Calculated properties

Task: estimate the GFN1-xTB (tight binding) result for SiSn (P3m1, No. 156) (biaxially strained by -1.5% in the (0001) plane).
Answer: E_strain 4.103 meV atom⁻¹ and average in-plane stress (tensile positive) -1.620 GPa

Q: What does HSE06+D3(BJ) give for AlSeCl7 (P1, No. 1)?
A: The calculated E_gap is 4.15 eV.

Task: estimate the DFT (LDA) result for tetragonal calcium titanate (+2.4% [100] uniaxial strain) (remark: doubtful).
Answer: directionally averaged hole effective mass (harmonic mean) 1.889 m_0

Task: estimate the hybrid DFT (HSE06) result for Ag8In2SnPbSb4 (Cmmm).
Answer: V/N 23.5 Å3/atom

Task: estimate the DFT (PBEsol) result for HfTiRhAg3 (P4mm).
Answer: ΔEf -0.26 eV atom⁻¹

Task: estimate the DFT (r2SCAN) result for TiNiGe (P-62m, No. 189).
Answer: V/N 13.7 Å3/atom

Task: estimate the DFT (r2SCAN) result for HfPd2In (P4/mmm, No. 123) ([100] axis strained by +1.5%, remaining dimensions unchanged) (remark: without LO-TO splitting).
Answer: maximum zone-center phonon frequency (no LO-TO splitting) 161 cm^-1

Task: estimate the SCAN result for a nanosheet of Sn2SSe.
Answer: VBM depth below vacuum 4.39 eV

Q: What does vdW-DF-cx give for YCo2Ge2 (I4/mmm, No. 139)?
A: The ΔEf is -0.67 eV atom⁻¹.

Task: estimate the DFT (r2SCAN) result for Pb7SnTe8 (Fm-3m, No. 225).
Answer: polycrystalline shear modulus in the Voigt-Reuss-Hill approximation 26.75 GPa, Young's modulus (Voigt–Reuss–Hill average) 66.30 GPa, elastic tensor component C11 115.7 GPa, elastic tensor component C12 5.78 GPa and elastic tensor component C44 15.77 GPa

Q: What does HSE06+D3 give for C7H6As2 (P2_1, No. 4) (lattice parameters set to C7H6P2 values) (remark: doubtful)?
A: The directionally averaged hole effective mass (harmonic mean) is 2.036 m_0.

Task: estimate the DFT (PBEsol) result for Ba2LaTaO6 (C2/m, No. 12) (+0.5% [100] uniaxial strain) (remark: doubtful).
Answer: CBM effective mass 0.73 m_0

Q: What does DFT (PBEsol) give for In4Ga3P3As4 (R3m, No. 160)?
A: The V/N is 24.6 Å3/atom.

Q: What does DFT (PBEsol) give for Nb3Ga4 (Immm, No. 71)?
A: The density of states within about 0.2 eV of the Fermi energy is 0.445 states/eV per atom.

Task: estimate the DFT (r2SCAN) result for CaCo2Ga2 (I4/mmm, No. 139).
Answer: V/N 16.4 Å3/atom

As measured, unstrained HgS (F-43m) has a volume of 25.05 Å³/atom (diffraction).
Task: estimate the DFT (r2SCAN) result for β-HgS (F-43m) (+3.6% uniaxial strain along [110]).
Answer: V/N 26.4 Å3/atom

Q: What does hybrid DFT (HSE06) give for ZnWO4 (zinc tungstate) (I4_1/a, No. 88)?
A: The calculated E_gap is 3.62 eV.

Task: estimate the MS-PBEl result for Sr3PbTi2O9 (P-3m1, No. 164).
Answer: ΔEf -2.60 eV atom⁻¹

Task: estimate the hybrid DFT (HSE06) result for In2Se (indium(I) selenide) (Fmm2, No. 42) (at 4.5 GPa).
Answer: calculated E_gap 0.00 eV

Q: What does hybrid DFT (HSE06) give for Ba2SrGaO (P4/mmm)?
A: The density of states within about 0.2 eV of the Fermi energy is 0.518 states/eV per atom, the polycrystalline shear modulus in the Voigt-Reuss-Hill approximation is 21.97 GPa, the Young's modulus (Voigt–Reuss–Hill average) is 54.43 GPa, the elastic tensor component C11 is 58.37 GPa, the elastic tensor component C12 is 10.26 GPa and the elastic tensor component C13 is 28.98 GPa.

Task: estimate the DFT (r2SCAN) result for Sn3SiC (Ima2, No. 46) (at 4 GPa) (remark: doubtful).
Answer: density of states within about 0.2 eV of the Fermi energy 0.282 states/eV per atom

Task: estimate the DFT (PBEsol) result for Zr2Pt6B (Fm-3m, No. 225).
Answer: ΔEf -0.76 eV atom⁻¹

Task: estimate the HISS result for Pt4NiAl2Ru3 (Amm2, No. 38).
Answer: density of states within about 0.2 eV of the Fermi energy 0.487 states/eV per atom

Task: estimate the rev-vdW-DF2 result for ZrSn2S6 (P-31m, No. 162).
Answer: elastic tensor component C13 11.54 GPa, elastic tensor component C33 28.69 GPa, elastic tensor component C44 8.05 GPa and Hill-averaged Poisson ratio 0.264

Q: What does DFT (PBEsol) give for AlO (Imm2) (-1% biaxial strain in the (010) plane)?
A: The V/N is 14.5 Å3/atom.

Q: What does DFT (r2SCAN) give for Mn6FeInO2 (Fm-3m, No. 225)?
A: The density of states within about 0.2 eV of the Fermi energy is 0.512 states/eV per atom, the electron spin polarization in an energy window around EF is -41.33 %, the polycrystalline shear modulus in the Voigt-Reuss-Hill approximation is 50.23 GPa, the Young's modulus (Voigt–Reuss–Hill average) is 119.9 GPa, the elastic tensor component C11 is 109.6 GPa and the elastic tensor component C12 is 43.00 GPa.

Q: What does r2SCAN+rVV10 give for Pd2Se3 (R-3m, No. 166) (at 1 GPa)?
A: The relative change in volume ΔV/V0 is -1.184 %.

Task: estimate the DFT (r2SCAN) result for HfIr5Sn4 (P4/mmm, No. 123) (lattice parameters set to HfIr5Al4 values).
Answer: average nearest-neighbor distance 2.636 Å and mean bond length between the Sn site and its 8 nearest neighbours 2.633 Å

Experimentally, unstrained TiRh (phase not stated) has a band gap of 0 eV (a metal, no gap).
Task: estimate the rSCAN result for L10 TiRh ([001] axis strained by +3%, remaining dimensions unchanged).
Answer: calculated E_gap 0.00 eV

Q: What does PET-OMat-S (machine-learned potential) give for Nb2MoSi2 (P4/mbm, No. 127)?
A: The polycrystalline shear modulus in the Voigt-Reuss-Hill approximation is 111.6 GPa, the Young's modulus (Voigt–Reuss–Hill average) is 282.3 GPa, the elastic tensor component C11 is 343.4 GPa, the elastic tensor component C12 is 146.6 GPa, the elastic tensor component C13 is 134.9 GPa and the elastic tensor component C33 is 288.8 GPa.

Q: What does hybrid DFT (HSE06) give for MgCdTe2 (Amm2, No. 38) ([010] axis strained by +3%, remaining dimensions unchanged)?
A: The calculated direct gap Eg,dir is 2.066 eV, the median optical transition energy E_med is 5.540 eV, the E_strain is 2.868 meV atom⁻¹ and the applied uniaxial stress (σ > 0 for tension) is 0.909 GPa.

Q: What does hybrid DFT (HSE06) give for SnPb2TeO4Br2 (Amm2) (-1.2% biaxial strain in the (100) plane)?
A: The V/N is 20.1 Å3/atom.